First-principles data

| compound | space group | case | method | remark | result | lab value |
|---|---|---|---|---|---|---|
| (010) ordered Ga₀.₈Al₀.₂As surface | Cm | 8.0 Å thick film | DFT (r2SCAN) | doubtful: it includes the strain energy of another functional's geometry | surface energy 0.7 J/m² | - |
| K2PdH4 | I4/mmm | neutral K vacancy, 35-atom cell, from the pure elements | DFT-PBE | doubtful: it includes the strain energy of another functional's geometry | defect formation energy 1.1 eV | - |
| ordered Ba₀.₇₅Sr₀.₂₅MoO₄ | P1 | neutral O-site vacancy (site 2 of 16), relative to the pure elements, supercell of 24 atoms | DFT-PBEsol | - | defect formation energy 5.2 eV | - |
| CoNi₂Si₆ | P3̄m1 | neutral Co on the Si site (next to 4 Ni), periodic cell with 36 atoms | DFT-PBE | - | mean outward shift of the defect site's first shell of neighbours 0.105 Å; largest shift of a host atom 0.156 Å | - |
| ZnGeN₂ (zinc germanium nitride) | P3m1 | (112̄0) surface, 4.8 Å thick film | DFT-PBE | doubtful: it includes the strain energy of another functional's geometry | surface energy 1.2 J/m² | - |
| TiTaC2 | R-3m | (10-10) surface, 5.4 Å film | DFT-PBEsol | - | density of states within about 0.2 eV of the Fermi level 0.641 states/eV per atom | - |
| ScBr₂Cl | Pm | - | hybrid DFT (HSE06) | - | calculated band gap 3.6 eV | - |
| Y₂AlSnSi₂ | C2/m | - | revPBE | - | volume 22 Å³ per atom | - |
| NiB | Cmcm | Cu substituting for Ni, 12.5% Cu | DFT-PBE | - | density of states within about 0.4 eV of the Fermi level 0.361 states/eV per atom | - |
| ordered Ga₀.₅Al₀.₅ScO₃ | R3 | - | DFT-PBEsol | doubtful: it includes the strain energy of another functional's geometry | energy of formation -3.0 eV per atom | - |
| ordered ZnSe₀.₅S₀.₂₅Te₀.₂₅ | Pmm2 | - | Stillinger-Weber (force field) | - | elastic Debye temperature 305.1 K | - |
| YScTaNbO₈ | P2 | - | WC | doubtful | mean electron mass 2.70 electron masses | - |
| Li₁₅Si₄ | I4̄3d | neutral Si self-interstitial, supercell size: 38 atoms, chemical potential limit: Li-rich | DFT (r2SCAN) | doubtful: it includes the strain energy of another functional's geometry | defect formation energy 1.4 eV | - |
| (112̄0) CaGa₂Sb₂ surface | R3̄m | 8.7 Å thick film | DFT-PBE | - | ionization potential 3.9 eV | - |
| Cu3Au-type PtCu₃ | - | - | DFT (r2SCAN) | - | density of states within about 0.4 eV of the Fermi level 0.385 states/eV per atom | - |
| (100) Ta₂NbC₃ surface | C2/m | 13.3 Å thick film | PW91 | - | density of states within about 0.2 eV of the Fermi level 0.248 states/eV per atom | - |
| Ti₃PtSi₄ | Pm | Zr-for-Ti substitution (site 3 of 3), sublattice concentration 1/12 | DFT-PBEsol | - | substitution energy 0.0 eV | - |
| Pt4GeSi3 | Pmc21 | neutral Si interstitial, 32-atom cell | DFT-PBEsol | - | density of states within about 0.4 eV of the Fermi level 0.307 states/eV per atom | - |
| (112̄0) ordered Mg₀.₅Hg₀.₅Se₀.₅Te₀.₅ surface | R3m | 11.1 Å thick film | DFT-PBE | - | electron affinity 4.1 eV | - |
| hcp scandium | - | - | MACE-MPA-0 (machine-learned potential) | - | volume 24 Å³ per atom | volume = 24.97 Å³/atom (diffraction) |
| InGa₂Sb₃ | I4̄m2 | - | PET-OMat-S (machine-learned potential) | - | bulk modulus 40 GPa | - |
| (112̄0) Pb₃SSeTe surface | P3m1 | 6.5 Å thick film | DFT-PBEsol | - | mean distance to the nearest neighbour 2.767 Å; distance between the film's outermost nuclei 4.610 Å; shortest distance between two atoms 2.531 Å | - |
| InGa₃Al₂N₆ | P3m1 | C-for-N substitution (site 5 of 6), sublattice concentration 1/18 | DFT-PBE | - | lattice constant a 3.237 Å; lattice constant c 16.01 Å; mean distance from the doped site to its 4 nearest neighbours 2.074 Å; change in volume per atom 0.385 % | - |
| (010) orthorhombic tin monosulfide surface | Pnma | 8.1 Å thick film | HSE06@PBE | - | calculated band gap 1.6 eV | bulk SnS (orthorhombic, Pnma): band gap = 1.1 eV (approximate) |